Computed values

1. polarite (BiPd): WC density of states within about 0.4 eV of the Fermi energy 0.473 states/eV per atom
2. MnCoSi [Pnma, #62]: LDA (VWN) density of states within about 0.4 eV of the Fermi energy 0.955 states/eV per atom, spin polarisation of the electronic states near the Fermi level -0.16 %, highest spin magnetic moment among all atomic sites 2.121 μB; vs experimental value: ordered moment 2.2 μB (powder, for Mn, neutron diffraction)
3. Fe$_6$Co$_5$Ni [Cmmm, #65], +1% biaxial strain parallel to (001): r2SCAN density of states within about 0.4 eV of the Fermi energy 0.617 states/eV per atom, spin polarisation of the electronic states near the Fermi level -56.56 %, highest spin magnetic moment among all atomic sites 3.107 μB, elastic strain energy 1.607 meV per atom, average in-plane normal stress (+ tensile, − compressive) 2.447 GPa
4. RbNb$_2$O$_5$ [Cmmm, #65]: PBEsol density of states within about 0.4 eV of the Fermi energy 0.201 states/eV per atom
5. Hf$_3$Si$_4$C$_3$Ge$_4$ [R3m, #160]: r²SCAN+rVV10 density of states within about 0.4 eV of the Fermi energy 0.377 states/eV per atom
6. Mo$_3$C [Pnma, #62]: r2SCAN density of states within about 0.4 eV of the Fermi energy 0.545 states/eV per atom
7. Co$_9$Cu$_5$ [P3m1, #156]: r2SCAN density of states within about 0.4 eV of the Fermi energy 0.667 states/eV per atom, spin polarisation of the electronic states near the Fermi level -58.76 %, highest spin magnetic moment among all atomic sites 1.901 μB
8. MnFe$_2$Ni$_9$ [P$\bar{3}$m1, #164]: revTPSS density of states within about 0.4 eV of the Fermi energy 0.706 states/eV per atom, spin polarisation of the electronic states near the Fermi level -40.28 %, highest spin magnetic moment among all atomic sites 3.265 μB
9. ordered Zr$_{0.5}$Ti$_{0.5}$Ge [Pmma, #51]: AM05 density of states within about 0.4 eV of the Fermi energy 0.559 states/eV per atom
10. CoPtCu$_2$Al$_8$ [C222, #21]: PBE density of states within about 0.4 eV of the Fermi energy 0.438 states/eV per atom
11. CoNi$_3$Si$_8$ [Pmmm, #47], -1.5% biaxial strain parallel to (001): vdW-DF2 density of states within about 0.4 eV of the Fermi energy 0.181 states/eV per atom
12. molybdenum diboride [P6$_3$/mmc, #194]: LDA density of states within about 0.4 eV of the Fermi energy 0.291 states/eV per atom
13. NbSSe [P$\bar{6}$m2, #187]: vdW-DF2 (remark: doubtful) density of states within about 0.4 eV of the Fermi energy 0.717 states/eV per atom
14. zirconium ditelluride [Cmce, #64]: PBE+D3(BJ) density of states within about 0.4 eV of the Fermi energy 0.364 states/eV per atom
15. HfZrVRe$_3$ [P6$_3$mc, #186], +3% (0001) biaxial strain, out-of-plane dimension fixed: LAK density of states within about 0.4 eV of the Fermi energy 0.643 states/eV per atom
16. Ti$_3$NbN$_4$ [R$\bar{3}$m, #166], +4.5% (0001) biaxial strain, out-of-plane dimension fixed: PBEsol density of states within about 0.4 eV of the Fermi energy 0.478 states/eV per atom, elastic strain energy 77.00 meV per atom, average in-plane normal stress (+ tensile, − compressive) 25.92 GPa
17. Cu$_4$BiAs$_3$S$_4$ [Pm, #6]: PBEsol (remark: doubtful: the average over energy may be far from the value at the Fermi level itself, and can even change the other way) density of states within about 0.4 eV of the Fermi energy 0.131 states/eV per atom
18. Ta$_5$TiC$_6$ [C2/m, #12], -1.2% biaxial strain parallel to (001): PBE density of states within about 0.4 eV of the Fermi energy 0.303 states/eV per atom
19. Nb3Te4 [P63/m]: rSCAN density of states within about 0.4 eV of the Fermi energy 0.388 states/eV per atom
20. parkerite-type Pd$_3$Bi$_2$Se$_2$, +2% biaxial strain parallel to (010): PBEsol density of states within about 0.4 eV of the Fermi energy 0.330 states/eV per atom, elastic strain energy 4.654 meV per atom, average in-plane normal stress (+ tensile, − compressive) 1.790 GPa
21. RhCoAs [Pnma, #62]: PBE density of states within about 0.4 eV of the Fermi energy 0.834 states/eV per atom, spin polarisation of the electronic states near the Fermi level -24.21 %, highest spin magnetic moment among all atomic sites 0.394 μB
22. vanadium dioxide(B): r2SCAN density of states within about 0.4 eV of the Fermi energy 0.351 states/eV per atom, spin polarisation of the electronic states near the Fermi level 99.98 %, highest spin magnetic moment among all atomic sites 0.951 μB
23. La$_3$Ni$_4$Si$_4$ [Immm, #71], +1% biaxial strain parallel to (001): r2SCAN density of states within about 0.4 eV of the Fermi energy 0.727 states/eV per atom
24. TaMo$_3$S$_8$ [Imm2, #44], -0.5% [010] uniaxial strain: PBE+D3(BJ) density of states within about 0.4 eV of the Fermi energy 0.229 states/eV per atom, elastic strain energy 0.164 meV per atom, uniaxial stress (+ tensile, − compressive) -0.362 GPa
25. MgAu$_4$S$_6$ [R$\bar{3}$m, #166]: LDA density of states within about 0.4 eV of the Fermi energy 0.457 states/eV per atom
26. HfTi7Si8 [Pm], -4.5% biaxial strain in the (001) plane: rev-vdW-DF2 density of states within about 0.4 eV of the Fermi energy 0.421 states/eV per atom
27. Mg10Al3Cd [Cm]: PBE density of states within about 0.4 eV of the Fermi energy 0.396 states/eV per atom
28. Sn$_4$Ge$_3$Si$_5$ [Cm, #8]: revPBE density of states within about 0.4 eV of the Fermi energy 0.060 states/eV per atom
29. Nb$_3$AlC$_2$ [P6$_3$/mmc, #194]: r2SCAN density of states within about 0.4 eV of the Fermi energy 0.264 states/eV per atom
30. ordered Sn$_{0.5}$Si$_{0.5}$Ge$_4$C [Cm, #8], +1.6% biaxial strain parallel to (010): PBEsol density of states within about 0.4 eV of the Fermi energy 0.113 states/eV per atom, elastic strain energy 5.510 meV per atom, average in-plane normal stress (+ tensile, − compressive) 2.808 GPa
31. ordered TiCoGe$_{0.5}$Si$_{0.5}$ [P$\bar{6}$, #174]: WC density of states within about 0.4 eV of the Fermi energy 0.761 states/eV per atom
32. W$_2$MoReS$_8$ [Imm2, #44], -3.6% [100] uniaxial strain: LDA density of states within about 0.4 eV of the Fermi energy 0.204 states/eV per atom